Calculated properties

Q: What does DFT (PBEsol) give for Lu3Si2N3O4 in I-4m2?
A: The lowest optical phonon frequency at Γ (imaginary shown as negative) is 64.08 cm^-1.

Q: What does r2SCAN meta-GGA give for Ag3Pd in I4/mmm (on the lattice of Ag3Cu)?
A: The lowest optical phonon frequency at Γ (imaginary shown as negative) is 128.6 cm^-1.

Task: estimate the r2SCAN meta-GGA result for Sn2Se in P63/mmc.
Answer: lowest optical phonon frequency at Γ (imaginary shown as negative) -93.43 cm^-1

Task: estimate the DFT (PBEsol) result for Rh6CuNiAl4 in I4/mmm.
Answer: lowest optical phonon frequency at Γ (imaginary shown as negative) 79.71 cm^-1

Task: estimate the rVV10+SOC result for Ga3AlP2Sb2 in Cmm2 (+3% uniaxial strain along [001]).
Answer: lowest optical phonon frequency at Γ (imaginary shown as negative) 63.99 cm^-1

Q: What does EAM (force field) give for Ti5Co in P4/mmm?
A: The lowest optical phonon frequency at Γ (imaginary shown as negative) is 101.7 cm^-1.

Q: What does MACE-MPA-0 (machine-learned potential) give for LaAuSi in P6_3/mmc?
A: The lowest optical phonon frequency at Γ (imaginary shown as negative) is 34.57 cm^-1.

Q: What does r2SCAN meta-GGA give for Rb3CdH5 in I4/mcm?
A: The lowest optical phonon frequency at Γ (imaginary shown as negative) is 38.33 cm^-1, the one-third of the trace of the high-frequency dielectric tensor is 2.905, the long-wavelength index of refraction (isotropic average) is 1.704 and the double refraction (ne − no) is 0.024.

Q: What does r2SCAN meta-GGA give for Ba2SrNAs in P4/mmm?
A: The lowest optical phonon frequency at Γ (imaginary shown as negative) is -68.10 cm^-1.

Task: estimate the r2SCAN meta-GGA result for rhombohedral BaTiO3 in R3m.
Answer: lowest optical phonon frequency at Γ (imaginary shown as negative) 170.5 cm^-1, Tr(κL)/3 at 300 K 7.798 W/(m K), lattice thermal conductivity κ⊥ (normal to c) at 300 K 7.932 W/(m K), c-axis lattice thermal conductivity at 300 K 7.528 W/(m K) and directionally averaged lattice thermal conductivity at 300 K without isotope scattering 7.830 W/(m K)
In experiments on BaTiO3 (P4mm), the thermal conductivity is 3 W/(m K) (ceramic), the thermal conductivity is 4.2 W/(m K) (single crystal, in the basal plane, 295 K, scanning thermal microscopy) and the thermal conductivity is 2.6 W/(m K) (single crystal, along c, 295 K, frequency-domain thermoreflectance).

Task: estimate the DFT (PBEsol) result for CaCuB in P-6m2.
Answer: lowest optical phonon frequency at Γ (imaginary shown as negative) 172.7 cm^-1

Task: estimate the DFT (PBEsol) result for TaMoW2 in P2/m.
Answer: lowest optical phonon frequency at Γ (imaginary shown as negative) 145.8 cm^-1, electron-phonon mass enhancement parameter λ 0.188 and mean free path of electrons at 300 K 24.62 nm

Task: estimate the DFT (PBEsol) result for CsKTe in R-3m.
Answer: lowest optical phonon frequency at Γ (imaginary shown as negative) 30.25 cm^-1, one-third of the trace of the high-frequency dielectric tensor 3.634, long-wavelength index of refraction (isotropic average) 1.906 and double refraction (ne − no) -0.013

Q: What does r2SCAN meta-GGA give for Nb2PtAl3 in Cmmm (-1% biaxial strain in the (001) plane)?
A: The lowest optical phonon frequency at Γ (imaginary shown as negative) is 76.78 cm^-1.

Q: What does GFN1-xTB (tight binding) give for B2NP in P-4m2 (-1.5% biaxial strain in the (110) plane)?
A: The lowest optical phonon frequency at Γ (imaginary shown as negative) is 231.4 cm^-1.

Q: What does r2SCAN meta-GGA give for CsK2TlCl4 in P2/m (+2.4% biaxial strain in the (001) plane)?
A: The lowest optical phonon frequency at Γ (imaginary shown as negative) is 29.54 cm^-1, the one-third of the trace of the high-frequency dielectric tensor is 2.609 and the long-wavelength index of refraction (isotropic average) is 1.615.

Task: estimate the MACE-MPA-0 (machine-learned potential) result for Zr2CoNi in P2_1/m (+1% biaxial strain in the (001) plane, other dimensions held).
Answer: lowest optical phonon frequency at Γ (imaginary shown as negative) 68.90 cm^-1

Q: What does r2SCAN meta-GGA give for Nb4N5 in I4/m (-0.8% biaxial strain in the (001) plane)?
A: The lowest optical phonon frequency at Γ (imaginary shown as negative) is 138.5 cm^-1.

Q: What does DFT (PBEsol) give for K5AgO2Po in P4/mmm?
A: The lowest optical phonon frequency at Γ (imaginary shown as negative) is 57.66 cm^-1, the one-third of the trace of the high-frequency dielectric tensor is 3.668 and the long-wavelength index of refraction (isotropic average) is 1.915.

Task: estimate the PET-OMAD-S+D3(BJ) (machine-learned potential) result for SrO4Cl2 in Ccce.
Answer: lowest optical phonon frequency at Γ (imaginary shown as negative) 87.32 cm^-1

Task: estimate the rVV10 result for Pb2NH in P-3m1.
Answer: lowest optical phonon frequency at Γ (imaginary shown as negative) -201.8 cm^-1

Task: estimate the DFT (PBEsol) result for Hf2NbTiN4 in Pmm2.
Answer: lowest optical phonon frequency at Γ (imaginary shown as negative) 125.9 cm^-1

Task: estimate the r2SCAN meta-GGA result for Ag2LaYSe4 in P2/m (on the lattice of Na2LaYSe4).
Answer: lowest optical phonon frequency at Γ (imaginary shown as negative) -32.02 cm^-1, one-third of the trace of the high-frequency dielectric tensor 7.305 and long-wavelength index of refraction (isotropic average) 2.703

Q: What does DFT (PBEsol) give for Mg5Zn2O7 in I4/mmm (at 2.5 GPa)?
A: The lowest optical phonon frequency at Γ (imaginary shown as negative) is 95.61 cm^-1, the Tr(κL)/3 at 300 K is 19.19 W/(m K), the lattice thermal conductivity κ⊥ (normal to c) at 300 K is 21.72 W/(m K) and the directionally averaged lattice thermal conductivity at 300 K without isotope scattering is 19.84 W/(m K).

Task: estimate the HSE06 hybrid DFT result for NaAgZnSiTe4 in I-4.
Answer: lowest optical phonon frequency at Γ (imaginary shown as negative) 26.14 cm^-1

Q: What does MACE-MPA-0 (machine-learned potential) give for Ba2Zn2SnAs in P-6m2?
A: The lowest optical phonon frequency at Γ (imaginary shown as negative) is 58.84 cm^-1.

Task: estimate the DFT (PBEsol) result for SrCr2Sb2 in P-3m1.
Answer: lowest optical phonon frequency at Γ (imaginary shown as negative) 68.80 cm^-1

Q: What does rigid-ion Morse (force field) give for hexagonal gadolinium oxide (-1.2% biaxial strain in the (10-10) plane)?
A: The lowest optical phonon frequency at Γ (imaginary shown as negative) is 87.48 cm^-1.

Q: What does SevenNet-0 (machine-learned potential) give for KNaHfF6 in P312?
A: The lowest optical phonon frequency at Γ (imaginary shown as negative) is 66.46 cm^-1.

Task: estimate the rev-vdW-DF2 result for NbAuAl2 in P4/mmm.
Answer: lowest optical phonon frequency at Γ (imaginary shown as negative) 58.49 cm^-1

Task: estimate the DFT (PBEsol) result for WNi6Zn in P4/mmm (-1% biaxial strain in the (001) plane).
Answer: lowest optical phonon frequency at Γ (imaginary shown as negative) 135.6 cm^-1

Q: What does DFT (PBEsol) give for Mg5Zr3 in I4/mmm?
A: The lowest optical phonon frequency at Γ (imaginary shown as negative) is 105.3 cm^-1.